Crystal, Space group, Theory, Lattice parameter along the a axis [Å], lab value
Mo3Sb7, "Im-3m, No. 229", DFT-LDA, 9.481, "a = 9.568 Å (polycrystal, diffraction)"